First-principles data

Compound, Symmetry, System, expt., Functional, Result
RuTe2, Pnnm, "temperature: 300, grain: 50", -, "Boltzmann equation in PET-MAD, on a structure that the potential relaxed and DFT didn't", "directionally averaged lattice contribution to the thermal conductivity at room temperature (MLFF + BTE) 19.16 W/(m K); highest principal lattice thermal conductivity at room temperature from the Peierls–Boltzmann equation with a machine-learned force field 21.75 W/(m K); κ_L along the lowest-κ direction at room temperature (MLIP, BTE) 17.74 W/(m K); max/min LTC anisotropy at room temperature (MLIP-BTE) 1.23; direction-averaged LTC in the isotopically pure limit at room temperature (MLP-based phonon BTE) 21.37 W/(m K); MLIP-BTE average phonon linewidth normalized by frequency at room temperature 0.28 %"
RhIr2V3O12, Imm2, -, -, r2SCAN+U, formation energy -1.7 eV atom⁻¹
V2O5, P4/n, -, "V2O5 (Pmmn): formation enthalpy = -1550 kJ/mol (298 K, Kubaschewski thermochemical tables)", r2SCAN+U+rVV10, formation energy -2.3 eV atom⁻¹
Ca2BiTaO6, P21, temperature: 300, -, Boltzmann equation in r2SCAN, "isotropic average of the lattice thermal conductivity at room temperature at the r2SCAN level 2.02 W/(m K); worst-direction phonon thermal conductivity k_ph at room temperature (Boltzmann transport, r2SCAN) 1.86 W/(m K); highest-to-lowest directional ratio of lattice thermal conductivity κ_l at room temperature obtained by solving the BTE with r2SCAN force constants 1.18; mean relative phonon linewidth at room temperature (r2SCAN) 3.9 %; proportion of κ_L due to wave-like phonon tunnelling at room temperature (Boltzmann equation, r2SCAN) 25.40 %"
Cs2TlGe3F9, P1, -, -, DFT (r2SCAN), calculated direct gap E_g^dir 4.52 eV
ordered CsTa0.4Nb0.6O2F2, I4/m, -, -, DFT (r2SCAN), mean atomic volume 18 Å3/atom
BaSi2, I41/amd, -, "BaSi2 (Pnma): formation enthalpy = -140 kJ/mol (powder, Knudsen effusion vapour pressures)", r2SCAN+rVV10, formation energy -0.4 eV atom⁻¹
Al2CTe, I-42d, -, -, hybrid DFT (HSE06), net spin moment 0.0 μB/atom